Calculated properties

Within r²SCAN, sodium indate (R-3m) is found to have a magnetic moment per atom of 0.00 μB/atom. Within r²SCAN, the (0001) surface of SmBi3O6 (R3) is found to have a surface energy σ of 0.36 J m⁻². Interstitial N in HfTi2C3 (Immm) was studied in r²SCAN, where its volume occupied by a single inserted N atom equals 10.8 Å³ and its net spin moment change of the simulation cell after inserting one nitrogen atom equals 0.00 μB. The (111) surface of Ba3SeO6 (C2/m) was studied in r2SCAN+rVV10, where its VBM depth below vacuum equals 5.30 eV. Sc2MoO6 (P4_2/mnm) was studied in a fit to the RPA's screening (on r2SCAN's bands), where its screening parameter equals 1.40 Å⁻¹. MgTe (F-43m) was studied in G0W0 with spin-orbit coupling, where its calculated band gap equals 4.06 eV. Measurements on it find a band gap of 3.6 eV. Within r2SCAN+U+rVV10, the (110) surface of PdV2O6 (P4_2/mnm) is found to have a surface energy σ of 0.81 J m⁻². Within r²SCAN, Ba2AgCd (Amm2) is found to have an average volume per atom of 38.4 Å³/atom. Within r²SCAN, V3W4Mo4 (I4/mmm) is found to have a calculated density of 12.75 g/cm³, an energy above the convex hull of competing phases of 28 meV per atom, a cohesion energy of 6.30 eV per atom and a N(E_F) of 0.47 per eV per atom. Sr32TaV7N32 (P1) was studied in r²SCAN, where its E_f equals -1.11 eV per atom. A neutral vacant Pd site in LaMgPd2Al (P4/nmm) was studied in r²SCAN, where its change in total cell magnetization due to one vacancy equals 0.00 μB. Ag3InI6 (P2_1) was studied in r2SCAN+rVV10, where its calculated density equals 5.36 g/cm³, its energy above the convex hull of competing phases equals 30 meV per atom and its cohesion energy equals 2.44 eV per atom. Within r2SCAN+rVV10, In5Bi2Te (Cm) is found to have an E_f of -0.09 eV per atom. Within r2SCAN+D4, As2Se (P-3m1) is found to have a magnetic moment per atom of 0.00 μB/atom. Within HSE06, scheelite-type zirconium orthogermanate is found to have a calculated band gap of 5.83 eV. Within r2SCAN+U, NaCrSi2O6 (C2/c) (remark: the magnetic order is undecided) is found to have a magnetic moment per atom of 0.30 μB/atom. Within HSE06 with spin-orbit coupling where it matters, over all directions, Sn6GeO8 (F-43m) is found to have a CBM effective mass of 0.49 mₑ. Within HSE06, CaZnSi3O8 (P-1) is found to have a calculated smallest direct band-gap energy E_g,dir of 6.03 eV, a calculated density of 3.08 g/cm³ and an energy above the convex hull of competing phases of 4 meV per atom. A neutral In vacancy in Ag2In2TeSe3 (C2) was studied in r²SCAN, where its change in total cell magnetization due to one vacancy equals 0.00 μB. Within r²SCAN, L12 LuPt3 is found to have a K_0 of 202 GPa. Within r²SCAN, Ta6Mo5Ni (Immm) is found to have an E_f of -0.18 eV per atom. The (132) surface of Al7Ti8SbN16 (P-1) was studied in r²SCAN, where its surface energy σ equals 1.14 J m⁻². Within r2SCAN0, barium metatantalate (P-31m) is found to have an E_f of -3.31 eV per atom. The (100) surface of Zr3AsTe3 (P2_1/m) was studied in r²SCAN, where its work function φ equals 4.40 eV. Within r²SCAN, corundum-type gallia is found to have an average volume per atom of 9.6 Å³/atom. As measured, Ga2O3 (C2/m) has a volume of 10.44 Å³/atom (273 K, diffraction). α-diplatinum silicide was studied in LDA, where its average volume per atom equals 15.0 Å³/atom. In the lab, it shows a volume of 15.49 Å³/atom (diffraction). cerium disilicide (I4_1/amd) was studied in r²SCAN, where its shear elastic modulus equals 38 GPa and its E equals 98 GPa. The (010) surface of calcium gallium sulfide (P2_1/c) was studied in r²SCAN, where its surface energy σ equals 0.61 J m⁻². Within r²SCAN, Fe2GeO5 (P-1) is found to have a calculated density of 4.98 g/cm³, an energy above the convex hull of competing phases of 54 meV per atom and a cohesion energy of 5.11 eV per atom. Within r2SCAN+rVV10, ordered Ge0.4375Si0.5625 (P1) is found to have a magnetic moment per atom of 0.00 μB/atom. rock-salt ScS (Fm-3m) was studied in r2SCAN+rVV10, where its Wulff-averaged surface energy equals 0.776 J m⁻², its surface area fraction of the dominant form on the equilibrium crystal shape equals 100 %, its flatness of the Wulff polyhedron equals 1, its elongation of the Wulff shape equals 1 and its formation energy E_f of 5 nm NPs equals -2.024 eV per atom. A H interstitial defect in Sr2(O2)F2 (C2/m) was studied in the study of a defect in HSE06 (with r2SCAN+rVV10's lattice and size correction), where its donor ionisation energy E_C − E_D calculated with HSE06 equals 4.18 eV, its acceptor transition level of the defect above the valence band maximum (HSE06) equals 1.55 eV, its deepest defect transition level measured from the nearer of the VBM and CBM (HSE06) equals 1.55 eV and its E_f(H_i⁺, E_F = E_VBM) from HSE06 referenced to H2(g) equals -0.19 eV.